Computed values

potassium chloride (Cmcm) was studied in r2SCAN+D4, where its volume per atom equals 38.2 A^3/atom. Measurements on KCl (Fm-3m) find a volume of 31.15 Å³/atom (diffraction). Within DFT-r2SCAN, Na8SeO3 (Pm-3m) is found to have a volume per atom of 16.6 A^3/atom. AgPd2V (P4/mmm) was studied in mBEEF, where its volume per atom equals 14.9 A^3/atom. scandium(III) telluride (R-3) was studied in DFT (LDA), where its volume per atom equals 28.1 A^3/atom. When Sc2Te3 (Fddd) is measured, the volume is 29.41 Å³/atom (298 K, diffraction).